Simulation summary

PdV<sub>2</sub>O<sub>6</sub> in P-1, No. 2 | r²SCAN (remark: without LO-TO splitting) | highest zone-center phonon frequency: 899 cm-1
Li5Nb5W3O24 in P1 | r²SCAN (remark: without LO-TO splitting) | highest zone-center phonon frequency: 964 cm-1
KI<sub>3</sub>O<sub>8</sub> in P-42<sub>1</sub>m, No. 113 | r²SCAN (remark: without LO-TO splitting) | highest zone-center phonon frequency: 849 cm-1
ordered BaZr<sub>0.5</sub>Ti<sub>0.5</sub>S<sub>3</sub> in P2<sub>1</sub>/c, No. 14 | r2SCAN+rVV10 (remark: without LO-TO splitting) | highest zone-center phonon frequency: 428 cm-1
metavanadic acid in Cc, No. 9 | r2SCAN+rVV10 (remark: without LO-TO splitting) | highest zone-center phonon frequency: 3338 cm-1
Na<sub>2</sub>ZnTiO<sub>4</sub> in P2/c, No. 13 | r²SCAN (remark: without LO-TO splitting) | highest zone-center phonon frequency: 642 cm-1
KLaPdO<sub>3</sub> in C2/m, No. 12 | r2SCAN+rVV10 (remark: without LO-TO splitting) | highest zone-center phonon frequency: 620 cm-1
LiCu2NbS4 in P-42m | r2SCAN+rVV10 (remark: without LO-TO splitting) | highest zone-center phonon frequency: 446 cm-1
Ca<sub>2</sub>ScSbO<sub>6</sub> in R3, No. 146 | r²SCAN (remark: without LO-TO splitting) | highest zone-center phonon frequency: 766 cm-1
PbGeBr2Cl2 in P21/m | r2SCAN+rVV10 (remark: without LO-TO splitting) | highest zone-center phonon frequency: 222 cm-1
lanthanum lutetium oxide in Pnma, No. 62 | r²SCAN (remark: without LO-TO splitting) | highest zone-center phonon frequency: 633 cm-1
Te<sub>7</sub>O<sub>12</sub>F<sub>4</sub> in P1, No. 1 | r2SCAN+rVV10 (remark: without LO-TO splitting) | highest zone-center phonon frequency: 835 cm-1
K2NiP2 in Cmcm | r2SCAN+rVV10 (remark: without LO-TO splitting) | highest zone-center phonon frequency: 503 cm-1
BaGeN<sub>2</sub> in Cmce, No. 64 | r²SCAN (remark: without LO-TO splitting) | highest zone-center phonon frequency: 882 cm-1
Li2(BF4)F in I41/amd | r²SCAN (remark: without LO-TO splitting) | highest zone-center phonon frequency: 1106 cm-1
Tl<sub>4</sub>CaF<sub>6</sub> in R-3c, No. 167 | r²SCAN (remark: without LO-TO splitting) | highest zone-center phonon frequency: 334 cm-1
YBiCu2S4 in P3m1 | r²SCAN (remark: without LO-TO splitting) | highest zone-center phonon frequency: 343 cm-1
ordered Na<sub>0.5</sub>Li<sub>2.5</sub>Sb in P-4m2, No. 115 | r²SCAN (remark: without LO-TO splitting) | highest zone-center phonon frequency: 365 cm-1
LiZnP in P63mc | r2SCAN+rVV10 (remark: without LO-TO splitting) | highest zone-center phonon frequency: 345 cm-1; vs measured: LiZnP (F-43m): highest zone-centre phonon = 363 cm⁻¹ (Raman scattering)
gallium oxide chloride in Pca2<sub>1</sub>, No. 29 | r2SCAN+rVV10 (remark: without LO-TO splitting) | highest zone-center phonon frequency: 712 cm-1
Ruddlesden–Popper Ba<sub>3</sub>Sn<sub>2</sub>O<sub>7</sub> | r²SCAN (remark: without LO-TO splitting) | highest zone-center phonon frequency: 658 cm-1
BaBC<sub>3</sub>N<sub>3</sub> in R-3c, No. 167 | r²SCAN (remark: without LO-TO splitting) | highest zone-center phonon frequency: 2168 cm-1
ordered Rb<sub>0.8</sub>K<sub>1.2</sub>TlCl<sub>3</sub> in C2/m, No. 12 | r2SCAN+rVV10 (remark: without LO-TO splitting) | highest zone-center phonon frequency: 180 cm-1
fergusonite lutetium orthoniobate in C2/c, No. 15 | HSE06 (remark: without LO-TO splitting) | highest zone-center phonon frequency: 832 cm-1
Ba2BiTaO6 in R-3 | r²SCAN (remark: without LO-TO splitting) | highest zone-center phonon frequency: 775 cm-1
Rb2Pb2Si4O11 in C2 | r²SCAN (remark: without LO-TO splitting) | highest zone-center phonon frequency: 1095 cm-1
KScTe<sub>2</sub> in P3m1, No. 156 | r2SCAN+rVV10 (remark: without LO-TO splitting) | highest zone-center phonon frequency: 241 cm-1
LiBa<sub>2</sub>TcO<sub>6</sub> in Fm-3m, No. 225 | r²SCAN (remark: without LO-TO splitting) | highest zone-center phonon frequency: 763 cm-1
Sr<sub>2</sub>AuSb in Fm-3m, No. 225 | HSE06 (remark: without LO-TO splitting) | highest zone-center phonon frequency: 118 cm-1
Ra<sub>4</sub>PtSe<sub>3</sub> in P4/mmm, No. 123 | r2SCAN+rVV10 (remark: without LO-TO splitting) | highest zone-center phonon frequency: 136 cm-1
sodium rhenate(VII) in I-42m, No. 121 | r²SCAN (remark: without LO-TO splitting) | highest zone-center phonon frequency: 985 cm-1
NaAlV<sub>2</sub>O<sub>7</sub> in P2<sub>1</sub>/c, No. 14 | r²SCAN (remark: without LO-TO splitting) | highest zone-center phonon frequency: 1030 cm-1